DFT results

When tetragonal SRO (I4/mcm, #140) (under biaxial strain of +1.6% in the (001) plane, other dimensions fixed) is calculated with DFT-PBEsol, the net magnetization is 0.33 μB per atom. When unstrained SrRuO3 (orthorhombic distorted perovskite (GdFeO3 type), Pnma) is measured, the saturation moment per atom is 0.28 μB (high-field magnetization).